We ran r2SCAN on NaBeH3 (space group P2_1, no. 4) and found that its net magnetic moment μ is 0.00 μ_B/atom.

When Cd3Mn2O5 (space group C2/m, no. 12) is calculated with r²SCAN+U, the volume per atom is 12.3 Å^3/atom.

We ran HSE06 on Lu4BiO4Br (space group P-1) and found that its theoretical energy gap is 1.80 eV.

We ran HSE06 on ordered K0.5Li0.5SbO3 (space group P-31m, no. 162) and found that its ΔE vs. competing phases is -8 meV per atom.

When Hf2SbS5I (space group C2/m, no. 12) is calculated with HSE06, the theoretical minimum direct band gap is 1.70 eV.

We ran r²SCAN+rVV10 on AgTeI (space group P4_122, no. 91) and found that its density ρ is 5.96 g/cm^3, its ΔE vs. competing phases is 33 meV per atom and its E_coh is 2.53 eV per atom.

We ran r2SCAN on high-temperature hexagonal BaAl2O4 and found that its volume per atom is 14.9 Å^3/atom. Experiment gives it a volume of 14.82 Å³/atom (diffraction).

We ran DD-r²SCANH with spin-orbit coupling on Cs2CaF4 (space group I4/mmm) and found that its theoretical energy gap is 11.26 eV.

When YCo5 (space group Cmmm, no. 65) (transition: Curie) is calculated with PBE force theorem, mean field, the Curie temperature TC in the mean-field approximation (force theorem) is 1294 K.

We ran r2SCAN on ScRh2PdB (space group Pmma, no. 51) and found that its density ρ is 8.75 g/cm^3, its ΔE vs. competing phases is -3 meV per atom, its E_coh is 5.83 eV per atom and its electronic density of states at the Fermi level N(EF) is 0.03 per eV per atom.

We ran r2SCAN on La2Ni3 (space group Cmce, no. 64) and found that its density ρ is 7.95 g/cm^3, its ΔE vs. competing phases is 3 meV per atom, its E_coh is 4.63 eV per atom and its electronic density of states at the Fermi level N(EF) is 0.84 per eV per atom.

When KAs3O4Cl2 (space group P1, no. 1) is calculated with r²SCANh, the volume per atom is 23.2 Å^3/atom.